{"compound": "Cu2O(SO4)", "space_group": "C2/m", "method": "rVV10", "lattice constant a [Å]": 9.421, "lattice constant b [Å]": 6.407, "lattice constant c [Å]": 7.691, "cell angle β [degrees]": 122.01, "experimental value": "a = 9.37, b = 6.319, c = 7.639 Å (on the paper's own axes)"}
{"compound": "monoclinic LaO4V", "system": "r²SCAN-relaxed geometry", "method": "r²SCANh", "computed band gap [eV]": 4.83, "experimental value": "band gap 3.5 eV (monoclinic monazite, powder)"}
{"compound": "B20 CoSi", "method": "OFR2", "isotropic shear modulus [GPa]": 126, "isotropic Young's modulus [GPa]": 324, "isotropic Poisson's ratio": 0.280, "elastic constant C11 [GPa]": 410, "elastic constant C12 [GPa]": 163, "elastic constant C13 [GPa]": 163, "experimental value": "C11 345.3 GPa (single crystal, 300 K), C12 131.3 GPa (single crystal, 300 K)"}
{"compound": "alpha-SeSn", "space_group": "Pnma", "method": "BLYP", "remark": "it relaxed far from the starting structure", "lattice constant a [Å]": 13.567, "lattice constant b [Å]": 4.265, "lattice constant c [Å]": 5.020, "experimental value": "a = 11.502, b = 4.153, c = 4.443 Å (alpha-SeSn, GeS type, orthorhombic Pnma, Pnma setting, powder x-ray diffraction, on the paper's own axes)"}